PBEsol predicts that TiNbCo4 (Pmma, orthorhombic) (+1.6% biaxial strain in the (010) plane) has a DOS near E_F (about ±0.4 eV) of 1.468 states/eV per atom, a spin polarisation near the Fermi level of -13.84 %, a maximum local spin moment of 0.579 μ_B, an energy relative to the unstrained structure of 7.737 meV atom⁻¹ and an avg. in-plane stress (+ = tension) of 6.360 GPa.
LDA predicts that MoV4P5 (R-3m, rhombohedral) (at 8 GPa) has a mean atomic volume of 13 Å³/atom.
LDA gives alpha-MnS (Fm-3m) (remark: not the ground state) a DOS near E_F (about ±0.2 eV) of 0.834 states/eV per atom, a mean magnitude of the group velocity on the Fermi surface of 5.470 10⁵ m/s, a spin polarisation near the Fermi level of -30.58 % and a maximum local spin moment of 3.214 μ_B. As measured, it has an ordered moment of 5 μB (α, for Mn, low temperature, neutron diffraction).
GW (G0W0@PBE) gives 3R-CuInO2 a theoretical minimum direct band gap of 1.635 eV.
B3LYP gives In2TeSe (Cm, monoclinic) a theoretical E_gap of 0.9 eV.
rev-vdW-DF2 predicts that SiSbI (P3m1) has a DOS near E_F (about ±0.2 eV) of 0.452 states/eV per atom and a mean magnitude of the group velocity on the Fermi surface of 5.620 10⁵ m/s.
PBEsol predicts that a sheet of InTe has a theoretical E_gap of 1.6 eV.
optB88-vdW gives WSSe (P-6m2, hexagonal) (at 3 GPa) a theoretical minimum direct band gap of 1.469 eV. In the lab, WSSe (alloy, P63/mmc) shows an optical gap of 1.77 eV (1 layer, micro-photoluminescence peak).
LDA predicts that Ag2TaNbO6 (R3, rhombohedral) (on the lattice of Na2TaNbO6) has a theoretical E_gap of 1.5 eV.
SevenNet-l3i5 (machine-learned potential) predicts that Zn2GaAl3O8 (Cm) (-1% uniaxial strain along [001]) has an energy relative to the unstrained structure of 0.470 meV atom⁻¹ and a σ_uniaxial (tensile > 0) of -1.461 GPa.
SevenNet-0 (machine-learned potential) predicts that Sr2SnPbO6 (P4/mmm, tetragonal) has a mean atomic volume of 15 Å³/atom.
PBE predicts that TaWMoRu (F-43m, cubic) has a DOS near E_F (about ±0.2 eV) of 0.790 states/eV per atom and a mean magnitude of the group velocity on the Fermi surface of 3.850 10⁵ m/s.
LDA gives LiBrF (I4/mmm) a mass density of 3.647 g/cm^3, a nearest-neighbor distance averaged over all atoms of 1.971 angstrom, an a of 3.286 angstrom, a lattice parameter c of 17.86 angstrom and an average nearest-neighbor distance at the 5-coordinate Li site of 2.220 angstrom.
LDA predicts that In3P2Sb (I-4m2, tetragonal) has a theoretical E_gap of 0.0 eV.
PBEsol predicts that Al2Se3 (Cc, monoclinic) has an enthalpy of formation of -0.8 eV atom⁻¹. When it is measured, the formation enthalpy is -569 kJ/mol, or -1.18 eV/atom (298 K, thermochemical tables).
SevenNet-l3i5 (machine-learned potential) predicts that CsLaSb2O7 (P4/mmm, tetragonal) has a G_Hill of 38.23 GPa, a modulus of elasticity (Hill average) of 97.46 GPa, an elastic tensor component C11 of 188.7 GPa, an elastic tensor component C12 of 23.80 GPa, an elastic tensor component C13 of 41.65 GPa and an elastic tensor component C33 of 88.14 GPa.
PBEsol predicts that CoAl3 (P4/mmm, tetragonal) has a DOS near E_F (about ±0.2 eV) of 0.456 states/eV per atom and a mean magnitude of the group velocity on the Fermi surface of 5.710 10⁵ m/s.
r2SCAN predicts that a sheet of ZrS2 (-0.75% biaxial strain in its plane) has an E_vac − E_CBM of 5.3 eV.
PET-MAD-S 1.6 (machine-learned potential) gives ZrTiN2 (R-3m) (+1.6% biaxial strain in the (0001) plane) an energy relative to the unstrained structure of 6.631 meV atom⁻¹ and an avg. in-plane stress (+ = tension) of 6.053 GPa.
HSE06@PBE predicts that LuRbTe2 (I4/mcm, tetragonal) has a theoretical E_gap of 2.6 eV.
PET-OMat-S (machine-learned potential) predicts that Cd3SSe2 (I-4m2, tetragonal) has a frequency of the lowest Γ-point optical mode (negative values denote imaginary frequencies) of 40.97 cm^-1.
LDA predicts that Nb3MoRu4 (Pmmm) (remark: doubtful: it includes the strain energy of another functional's geometry) has an enthalpy of formation of 0.0 eV atom⁻¹.
PET-MAD-S 1.6 (machine-learned potential) gives WMo7 (P2/m) (+2.4% biaxial strain in the (100) plane) an energy relative to the unstrained structure of 19.57 meV atom⁻¹ and an avg. in-plane stress (+ = tension) of 8.194 GPa.
PET-OMat-S (machine-learned potential) predicts that CoCu2Sn (P-6m2) (remark: not the ground state) has a frequency of the lowest Γ-point optical mode (negative values denote imaginary frequencies) of 103.7 cm^-1.